Computed values

Hg2OS [I-42d] | MACE-MPA-0+D3(BJ) (machine-learned potential) | formation energy: -0.28 eV/atom
Ru2Co [P-6m2], (11-20) surface, 5.3 Å film | DFT (PBEsol) | density of states within about 0.2 eV of the Fermi level: 1.506 states/eV per atom | spin polarisation near the Fermi level: -7.95 % | largest spin moment on one atom: 1.638 μB
Cs$_{3}$KAg$_{2}$Sb$_{2}$ [Pm] | HSE06 hybrid DFT | bulk modulus: 15 GPa
CdZnSiO$_{4}$ [Cm], neutral oxygen vacancy (V$_{O}$) (site 2 of 6), 28-atom cell | DFT (PBEsol) | mean outward shift of the defect site's first shell of neighbours: 0.376 Å | largest shift of a host atom: 1.087 Å
rock-salt CaO [Fm-3m], Ge substituting for O, 1 in 27 | DFT-LDA | calculated widest gap near the Fermi level: 1.435 eV | calculated gap between filled and empty levels: 0.000 eV [measured: undoped CaO (Fm-3m): band gap = 7.0 eV]
2H-NbSe$_{2}$ | rVV10 | lattice constant a: 3.506 Å | lattice constant c: 12.98 Å [measured: a = 3.45, c = 12.54 Å (X-ray diffraction)]
NbRhAl2 [P4/mmm], (110) surface, 10.4 Å film | DFT-LDA | density of states within about 0.2 eV of the Fermi level: 0.589 states/eV per atom
Mg$_{2}$Sc$_{6}$N (111) [Fm-3m], 5.2 Å film | DFT (PBEsol) | density of states within about 0.2 eV of the Fermi level: 1.712 states/eV per atom
Ti3GaAl2 [C2/m], (100) surface, 12.6 Å film | r2SCAN meta-GGA | surface energy: 2.27 J/m2
Ca$_{2}$CuF$_{8}$ [C2/m] | PBEsol+D3(BJ) | largest spin moment on one atom: 0.000 μB
BaCu (11-20) [R-3m], 8.7 Å film | SG4 | work function: 2.39 eV [measured: BaCu (P63/mmc): work function = 2.5 eV]
PtNiCu$_{2}$ [I4/mmm] | r²SCAN+rVV10 | density of states within about 0.4 eV of the Fermi level: 1.240 states/eV per atom
Ti$_{2}$RhNiSb$_{2}$ [R3m] | WC | density of states within about 0.4 eV of the Fermi level: 0.967 states/eV per atom
HfSnS$_{4}$ [Pmc2$_{1}$], two-dimensional (2D) nanosheet, 1 layer | vdW-DF-cx | electron affinity: 6.20 eV
NaScIn2Cl6 [R3] | DFT-LDA | calculated widest gap near the Fermi level: 2.982 eV | calculated gap between filled and empty levels: 2.982 eV
fluorite CaF$_{2}$, niobium-on-calcium substitution (Nb$_{Ca}$), 1 in 8 | r²SCAN+rVV10 | net spin moment of the cell: 1 μB | largest spin moment on one atom: 0.691 μB
CaPb$_{2}$Br$_{6}$ [C2/m], two-dimensional (2D) nanosheet, 2 layers | r²SCAN+rVV10 | cleavage energy: 0.24 J/m2
Ti$_{8}$Ta$_{2}$Al$_{4}$C$_{5}$Cl [Pm], close pair | CHGNet 0.3.0 (machine-learned potential) | interaction energy of the pair (negative for attraction): -0.160 eV
CoPt$_{2}$O$_{6}$, slab model of the (10-10) surface, about 13 Å thick (on the ordered crystal's own axes), with S for the outermost O | r2SCAN meta-GGA | work function: 5.84 eV
NbV$_{5}$C$_{4}$ [P4/m] | PET-MAD-S 1.6 (machine-learned potential) | transverse speed of sound in a polycrystal: 3.836 km/s | elastic Debye temperature: 599.8 K
ScAgZrS4 [Imma] | MGGAC | hole mass (harmonic mean over directions): 0.475 m_e
orthorhombic MgGeN2 [Pna21], Bi substituting for Mg, 1 in 8 | PBEsol+D3 | net spin moment of the cell: 1 μB | largest spin moment on one atom: 0.440 μB
SrRuGe$_{3}$ (10-10) [P6$_{3}$/mmc], 10.6 Å film | HISS | work function: 3.73 eV
orthorhombic BaGeO$_{3}$ (100), 6.8 Å film | DFT (PBEsol) | electron affinity: 1.90 eV